Calculated properties

We ran PBE+D3(BJ) on trigonal ReSn₃S₆Se₂ (P3m1) and found that its mean atomic volume is 21.2 Å³/atom.

When In2PAs (Pm) (+0.5% biaxial strain in the (001) plane) is calculated with GFN1-xTB (tight binding), the mean atomic volume is 27.4 Å³/atom.

We ran MACE-MPA-0 (machine-learned potential) on tetragonal SnHfCaSrO₆ (I4̄) and found that its mean atomic volume is 13.4 Å³/atom.

When ZnTe (F-43m) (-1.6% uniaxial strain along [001]) is calculated with PBE, the mean atomic volume is 29.4 Å³/atom. When unstrained ZnTe (F-43m) is measured, the volume is 28.22 Å³/atom (diffraction).

We ran r²SCAN on zinc-blende CdTe (F4̄3m) and found that its mean atomic volume is 34.9 Å³/atom. Measurements on it find a volume of 34.01 Å³/atom (diffraction).

When tetragonal TiAlPbLaO₆ (P4₂/mmc) is calculated with MACE-MPA-0 (machine-learned potential), the mean atomic volume is 11.8 Å³/atom.

We ran PET-OMAD-S (machine-learned potential) on chalcopyrite AlCuSe₂ (ε_biax = +1.5% in the (001) plane) and found that its mean atomic volume is 21.5 Å³/atom. Experimentally, unstrained AlCuSe2 (I-42d) has a volume of 21.54 Å³/atom (diffraction).

We ran PBE on tetragonal HfAl₂PbO₆ (P4/mmm) and found that its mean atomic volume is 10.4 Å³/atom.

We ran PET-OMat-S (machine-learned potential) on Ti6AlSiC4 (P-6m2) and found that its mean atomic volume is 12.4 Å³/atom.

When monoclinic Ge₃Si₃N₈ (Pm) (ε_biax = -2.4% in the (100) plane) is calculated with PBE, the mean atomic volume is 11.4 Å³/atom.

We ran LDA on monoclinic KSb₂ (C2/m) and found that its mean atomic volume is 35.5 Å³/atom.

When tetragonal Pb₂Cs₂Cl₃Br₃ (P4̄m2) is calculated with PBEsol, the mean atomic volume is 38.1 Å³/atom.